According to EAM (force field), hcp rhenium (space group P63/mmc) (6 GPa) (remark: without LO-TO splitting) has a highest phonon wavenumber at q = 0 (without LO–TO splitting) of 254 cm-1. At the GFN1-xTB (tight binding) level, CuAu-I AlGaAs2 (-0.8% [001] uniaxial strain) shows a mean atomic volume of 23 Å³ per atom. According to GGA-PBEsol, antifluorite Li2Se (space group Fm-3m) has a calculated direct band gap of 3.354 eV. At the GGA-PBEsol level, InAl2P2As (space group I-4m2) (remark: without LO-TO splitting) shows a highest phonon wavenumber at q = 0 (without LO–TO splitting) of 418 cm-1. At the r²SCAN level, GeSi3 (space group Fmm2) (+1% [100] uniaxial strain) shows a lattice constant a of 3.917 Å, a lattice parameter b of 9.423 Å, a cell parameter along the c axis of 9.527 Å, a density ρ of 2.963 g cm⁻³, a mean NN distance of 2.369 Å and a shortest bond length from Ge to its first coordination sphere of 2.390 Å. In experiments on Ir (Fm-3m), the bulk modulus is 383 GPa (fcc, powder, 300 K, diamond-anvil cell x-ray diffraction). According to r²SCAN, face-centered cubic iridium has a K0 of 378 GPa. At the GGA-PBEsol level, V2AlC MAX phase (space group P63/mmc) (at 9 GPa) shows a mean density of states in a window of roughly ±0.2 eV centred on EF of 0.515 states/eV per atom. According to r²SCAN, TiSiC2 (space group P-4m2) has a calculated direct band gap of 0.830 eV. According to GGA-PBEsol, NiHfGe (space group F-43m) (-3.6% (001) biaxial strain, out-of-plane dimension fixed) (remark: doubtful) has an effective mass of electrons of 0.62 m_e. According to PET-OMAD-S (machine-learned potential), α-lithia has a longitudinal wave speed cL in a polycrystal of 9.098 km/s, a polycrystalline shear wave velocity of 5.794 km/s and an elastic-constant Debye temperature TD of 948.1 K. At the SevenNet-0 (machine-learned potential) level, Hf2CN (space group P-3m1) shows a mean atomic volume of 12 Å³ per atom. At the PBE+D3(BJ) level, B2 AgMg (biaxially strained by +1.5% in the (001) plane) (remark: doubtful: the k-mesh, or the interpolation on it, may be too coarse) shows an average in-plane stress (tensile positive) of 1.080 GPa.